DFT results

Compound  Symmetry  System  measured  Method  Result
face-centered cubic iridium  -  at a pressure of 12 GPa  Ir (Fm-3m) at ambient pressure: volume 14.15 Å³/atom (diffraction)  PET-OMAD-S (machine-learned potential)  mean atomic volume 13.6 Å^3/atom
hawleyite (cadmium sulphide)  -  -  CdS (P63mc): hole mass 0.8 m_e (density-of-states)  GGA-PBE  directionally averaged hole effective mass (harmonic mean) 0.288 m_e
ordered AlAs0.5Sb0.5  P-4m2, No. 115  +1% (001) biaxial strain  -  GGA-PBE  strain energy 1.528 meV/atom; mean in-plane stress (negative in compression) 0.882 GPa
B6Mo2Ti  R-3m, No. 166  -  -  PET-OMAD-S (machine-learned potential)  Hill-averaged shear modulus G_H 175.5 GPa; Hill Young's modulus E_H 426.2 GPa; Γ-point frequency of the computational cell's topmost phonon branch 874.5 cm-1; MoB2–TiB2 mixing energy (P6/mmm endmembers as reference) -23.69 meV/atom; Voigt-Reuss-Hill Poisson ratio ν_VRH 0.214; isotropic aggregate V_P 8.564 km/s